First-principles data

Compound	Space group	Functional	Volume [Å³ per atom]	measured
ZnGeBr₆	#146	PET-MAD-S 1.6+D3(BJ) (machine-learned potential)	27	-
CsKH2F4	I422	PBEsol	16	-
Mg4SnGeO4Se4	Cm	SevenNet-l3i5 (machine-learned potential)	22	-
ZnCdTi3O8	R3m	r²SCAN	12	-
Mn₂InB₂	#65	PET-OMat-S (machine-learned potential)	11	-
TaNb₂N₃	#189	PET-MAD-S 1.6 (machine-learned potential)	11	-
YP₂	#62	r²SCAN	19	-
BiSbGa2Te6	Pm	PBE+D3(BJ)	32	-
In4Ga2As5P	Cm	MACE-MPA-0 (machine-learned potential)	27	-
ScGaAl₂O₆	#1	MACE-MPA-0 (machine-learned potential)	11	-
Sn₆MgZnO₈	#1	PBEsol	17	-
HfWO4	P21	PET-MAD-S 1.6+D3(BJ) (machine-learned potential)	11	-
Sn3Se5S	R3	PBE+D3(BJ)	25	-
Ti₄CSe	#22	PBEsol	16	-
Sb₄Se₂STe₃	#1	PBE+D3(BJ)	29	-
germanium(IV) sulfide	#154	LDA	22	GeS2 (I-42d): volume = 22.88 Å³/atom (diffraction)
delta-hafnium mononitride	-	r²SCAN	12	volume = 11.53 Å³/atom (diffraction)
Fe	Fm-3m	PET-OMat-S (machine-learned potential)	10	Fe (Im-3m): volume = 11.77 Å³/atom (300 K, diffraction)
InGaAlAs₃	#6	PBEsol	25	-
In₄Sb₃As	#215	PBE+D3(BJ)	34	-
TaNb	#221	PBEsol	18	-
aluminium oxide	#160	PBEsol	9	Al2O3 (R-3c): volume = 8.47 Å³/atom (diffraction)
AgAl5	C2/m	r²SCAN	16	-
LuZrPt₂Au₂	#8	SevenNet-l3i5 (machine-learned potential)	19	-
Hf₄N₃	#139	PET-MAD-S 1.6 (machine-learned potential)	13	-
TiO2-II	Pbcn	PET-MAD-S 1.6+D3(BJ) (machine-learned potential)	10	TiO2 (P42/mnm): volume = 10.40 Å³/atom (diffraction)
Ta₃Nb₂Si₂C₃	#44	PBEsol	13	-
Y₂LaScSi₄O₁₄	#5	LDA	13	-
GeSi2C2Sn	P3m1	r²SCAN	16	-
wurtzite gallium(III) antimonide	-	PBEsol	29	-
Pb₃SSeTe	#107	SevenNet-l3i5 (machine-learned potential)	31	-
alpha-quartz silicon dioxide	#152	PBE	13	volume = 12.55 Å³/atom (diffraction)